corundum-type Mg$_{4}$Ta$_{2}$O$_{9}$, on the r2SCAN structure | G₀W₀@PBE | computed band gap: 6.7 eV
silver indium telluride (space group I$\bar{4}$2d) | B3LYP | computed band gap: 1.0 eV; vs experiment: band gap = 0.96 eV (chalcopyrite)
delafossite silver indium oxide (space group R$\bar{3}$m), on the r2SCAN structure | r2SCAN's gap plus its shift to 300 K, by r2SCAN's harmonic phonons, and in part a learned potential's expansion of a structure that it relaxed and DFT didn't | computed band gap: 0.5 eV; vs experiment: band gap = 2.1 eV (3-layer polytype, powder, diffuse reflectance)
cadmium telluromolybdate (space group P$\bar{4}$2$_{1}$m), on the r2SCAN+rVV10 structure | evGW0 | computed band gap: 5.3 eV; vs experiment: band gap = 3.59 eV (tetragonal)
DyNiSb (space group F-43m) | HSE06 hybrid DFT (remark: 4f levels left out) | computed band gap: 0.5 eV; vs experiment: band gap = 0.13 eV (quoted experiment)
rhombohedral Sb (space group R-3m) | PBE+D3 | computed band gap: 0.0 eV; vs experiment: Sb (amorphous): band gap = 0.1 eV
titanite-type CaSi$_{2}$O$_{5}$ (space group C2/c) | r2SCAN0 | computed band gap: 8.3 eV
praseodymium hexaboride (space group Pm$\bar{3}$m), on the r2SCAN structure | HSE06 hybrid DFT (remark: 4f levels left out) | computed band gap: 0.0 eV
neodymium ditelluride (space group P4/nmm) | DFT-LDA (remark: 4f levels left out) | computed band gap: 0.0 eV; vs experiment: band gap = 0.48 eV
Sc$_{3}$CrO$_{6}$ (space group R$\bar{3}$) | optB86b-vdW | computed band gap: 1.9 eV
AgTaO3 (space group R3c), on the r2SCAN structure | G₀W₀@r2SCAN | computed band gap: 3.6 eV
Bi6Cu3S10I (space group Pnma) | HSE06+D3 | computed band gap: 1.5 eV